DFT results

Ni3S2 (R32, no. 155) by DFT-PBEsol -> volume per atom 12.8 Å³ per atom [lab value: volume = 13.50 Å³/atom (diffraction)]
GdAlWO6 (P-31c) by DFT-HSE06 -> computed smallest valence-to-conduction band separation at the same k-point 4.70 eV, crystallographic density D_x 7.13 g cm⁻³
Ta10W5Re3Sn2 (R-3m, no. 166) by DFT-r2SCAN -> incompressibility 246 GPa
TbPtSn (P-62m, no. 189) by DFT-PBE -> volume per atom 22.1 Å³ per atom